First-principles data

EAM (force field) gives PtAg [R-3m] a cell volume per atom of 15.7 Å3/atom.
HSEsol predicts that a two-dimensional (2D) nanosheet of InSiTe3 (biaxial strain ε_∥ = +3%) has a conduction band minimum below the vacuum level of 4.56 eV.
r2SCAN gives SrGe2I6 [C2/m] ((001) biaxial strain, ε = -2%) a calculated bandgap energy of 2.51 eV.
r2SCAN gives Ta4ReTe10 [Cm] (-1% biaxial strain in the (001) plane) an electronic density of states near the Fermi level (within about 0.4 eV) of 0.462 states/eV per atom.
PBEsol predicts that WCo4Ga3 [P4/mmm] (remark: doubtful) has an elastic constant C12 of 133.3 GPa and an elastic constant C33 of 245.5 GPa.
r2SCAN predicts that Ni3Au2AgGe2 [Amm2] has an electronic density of states near the Fermi level (within about 0.2 eV) of 0.444 states/eV per atom.
r2SCAN gives SrEu2Al6Ge6 [P-31m] (remark: doubtful: it includes the strain energy of another functional's geometry) a formation energy of -0.50 eV/atom.
r2SCAN predicts that Nb3Au2 [I4/mmm] has a cell volume per atom of 17.7 Å3/atom. Measurements on Nb3Au2 (I4/mmm) find a volume of 17.34 Å³/atom (diffraction).
PBEsol predicts that Nb5B6 [Cmmm] ((001) biaxial strain, ε = -0.5%) has an electronic density of states near the Fermi level (within about 0.4 eV) of 0.280 states/eV per atom, an energy relative to the unstrained structure of 1.033 meV/atom and a ⟨σ_∥⟩ (tension positive) of -2.985 GPa.
LDA predicts that K2SrPbSi2O7 [P3] has a cell volume per atom of 15.7 Å3/atom.
LDA predicts that CsRbCdNiF6 [F-43m] (spins alternating (111) planes) has a total magnetic moment per atom of 0.00 μB per atom.
vdW-DF3-opt1 predicts that CaP4 [P21/c] (remark: doubtful: the gap is so narrow that the bands may be inverted) has a directional harmonic mean hole mass ⟨1/m_h*⟩⁻¹ of 0.543 m_0.